DFT results

crystal	symmetry	system	theory	result	experimental value
Mo$_4$Ti$_3$	I4/mmm, tetragonal	pressurized to 10 GPa	LDA	electronic density of states near the Fermi level (within about 0.2 eV) 1.047 states/eV per atom	-
C$_6$H$_{10}$O$_3$	P3$_2$, trigonal	pressurized to 2 GPa	rVV10	atomic volume 7.5 Å³ per atom	C6H10O3 (P32) at ambient pressure: volume = 8.81 Å³/atom (180 K, diffraction)
ZnGeF6	P-31c	-	r²SCAN	median energy of optical transitions 14.60 eV	-
CoCu3Ni3	Imm2	-	GGA-PBEsol	electronic density of states near the Fermi level (within about 0.2 eV) 0.981 states/eV per atom; spin polarisation near the Fermi level -52.29 %; largest atomic spin magnetic moment 1.657 μ_B	-